Computed values

| Compound | Space group | Functional | Remark | Magnetic moment [μB per atom] | measured |
|---|---|---|---|---|---|
| Ba2SnTe4 | No. 4 | r²SCAN+rVV10 | - | 0.00 | - |
| Rb3Bi7O9Te3 | No. 173 | DFT (r2SCAN) | - | 0.00 | - |
| Fe3Co3Si2 | No. 224 | DFT (r2SCAN) | - | 1.38 | Fe1.5Co1.5Si (alloy, Fm-3m): saturation moment per atom 1.405 μB (1.8 K, SQUID magnetometry) |
| CuTaF6 | No. 148 | DFT (r2SCAN) | - | 0.00 | - |
| Mg2Zr3N5 | No. 12 | DFT (r2SCAN) | - | 0.00 | - |
| Cu16Al16GeTe16S15 | No. 1 | B3LYP | - | 0.00 | - |
| Y6Pt7Zn | R-3 | DFT (r2SCAN) | - | 0.00 | - |
| Hf2Si2AsTe | No. 51 | DFT (r2SCAN) | - | 0.00 | - |
| Sr2Ru2Al2B | I4/mmm | DFT (r2SCAN) | - | 0.00 | - |
| CaY6ThC10 | Pm | DFT (r2SCAN) | - | 0.00 | - |
| Pb2ScHf6N6 | No. 164 | DFT (r2SCAN) | - | 0.00 | - |
| MgBeF4 | No. 82 | hybrid DFT (HSE06) | - | 0.00 | - |
| La2WO6 | No. 14 | r²SCAN+U | - | 0.00 | - |
| Ti3TaC4 | No. 166 | DFT (r2SCAN) | - | 0.00 | - |
| Sc2Zr10Ga4C7I | No. 166 | DFT (r2SCAN) | - | 0.00 | - |
| ThW6S8 | R-3 | DFT (r2SCAN) | - | 0.00 | - |
| RuTeSe | No. 61 | DFT (r2SCAN) | - | 0.00 | - |
| Rb2MgZn2Si2H12 | No. 166 | DFT (r2SCAN) | - | 0.00 | - |
| KTi7C26S14 | No. 143 | r²SCAN+rVV10 | - | 0.00 | - |
| Ba4Cu5Ag | No. 12 | DFT (r2SCAN) | the magnetic order is undecided | 0.04 | - |
| MgMn3Au2Te12 | No. 10 | DFT (r2SCAN) | the magnetic order is undecided | 0.72 | - |
| Mg10Sb2Te7 | Imm2 | r²SCAN+rVV10 | - | 0.00 | - |
| NiIn3 | No. 63 | DFT (r2SCAN) | - | 0.00 | - |
| sodium peroxide | No. 189 | DFT (PBEsol) | - | 0.00 | - |